DFT results

[PET-OMat-S (machine-learned potential)] MgYPtGe2 (#119) (remark: without LO-TO splitting): ω_max(Γ) = 300 1/cm
[DFT-r2SCAN] CsNaK4I6 (#12): E_form = -1.78 eV atom⁻¹
[DFT-PBEsol] ilmenite-type ZnGeO3 (remark: without LO-TO splitting): ω_max(Γ) = 679 1/cm
[MACE-MPA-0 (machine-learned potential)] CaS (#194), uniaxial [11-20] strain of +1%, laterally clamped: energy difference ΔE with respect to the unstrained lattice = 0.677 meV per atom, uniaxial stress (tension positive) = 0.908 GPa
[r²SCAN+rVV10] L21 ScCo2Sn, -1.5% equibiaxial strain in (001): electronic density of states near the Fermi level (within about 0.2 eV) = 0.384 states/eV per atom, ⟨vF⟩ = 4.512 10⁵ m/s, spin polarization P close to the Fermi level = 41.07 %, largest single-site spin moment (m_max) = 0.852 Bohr magnetons, energy difference ΔE with respect to the unstrained lattice = 5.306 meV per atom, ⟨σ∥⟩ (tension positive) = -4.003 GPa [measured: unstrained ScCo2Sn (Fm-3m): ordered moment = 0.55 μB (for Co, magnetization at 5 K)]
[OFR2] MnCoRuSn (#47): E_form = -0.03 eV atom⁻¹
[DFT-PBEsol] In3Al2AsSb4 (R3m): E_form = -0.11 eV atom⁻¹
[DFT-r2SCAN] Ca6HfSe5S3 (Fmm2): static dielectric constant = 11.8
[DFT (LDA)] SbGa3P4 (#156): calculated E_gap = 0.00 eV
[MACE-MPA-0 (machine-learned potential)] CuZnHgBTe4 (#82): bulk modulus K = 46 GPa
[DFT (LDA)] Rb2TlI3 (#71), +1.5% equibiaxial strain in (001): cell volume per atom = 43.3 Å³ per atom
[DFT-r2SCAN] Mn3FeRu2Ni3Ga3 (#44): electronic density of states near the Fermi level (within about 0.4 eV) = 0.526 states/eV per atom, spin polarization P close to the Fermi level = 56.04 %, maximum zone-centre phonon frequency ω_max of the modelled cell = 278.3 1/cm, largest single-site spin moment (m_max) = 3.397 Bohr magnetons, enthalpy of mixing ΔH_mix from the F-43m end members MnRuNiGa and MnFeNiGa = -4.044 meV per atom
[CHGNet 0.3.0 (machine-learned potential)] Pd8TeS (P-4), -2.4% biaxial strain in the (001) plane: cell volume per atom = 16.3 Å³ per atom
[DFT-PBEsol] YScNi4Ga2 (#187): room-temperature resistivity = 19.4 micro-ohm cm
[AM05] Tl2PbI2Cl2 (#8): cell volume per atom = 41.2 Å³ per atom
[DFT-PBEsol] MnFe2Pb3 (Cmmm): cell volume per atom = 19.2 Å³ per atom
[DFT-r2SCAN] HfAl5 (#65) (remark: without LO-TO splitting): ω_max(Γ) = 330 1/cm
[DFT-r2SCAN] MoSi2-type Ti2Pd (#139), -4.5% equibiaxial strain in (100): electronic density of states near the Fermi level (within about 0.2 eV) = 0.755 states/eV per atom, ⟨vF⟩ = 3.662 10⁵ m/s, energy difference ΔE with respect to the unstrained lattice = 48.66 meV per atom, ⟨σ∥⟩ (tension positive) = -9.987 GPa
[PET-OMat-S (machine-learned potential)] Li3NbSeTe3 (R3m): cell volume per atom = 27.3 Å³ per atom
[DFT-PBEsol] Y2AsSe (#59): E_form = -1.78 eV atom⁻¹
[DFT-PBEsol] K2LiSb (#216): cell volume per atom = 29.6 Å³ per atom
[DFT (LDA)] HfNb3S8 (#12): E_form = -1.50 eV atom⁻¹
[optB88-vdW] HgCd2S2Se (R3m): cell volume per atom = 27.4 Å³ per atom
[DFT-r2SCAN] TaTi4CN4 (#156): E_form = -1.30 eV atom⁻¹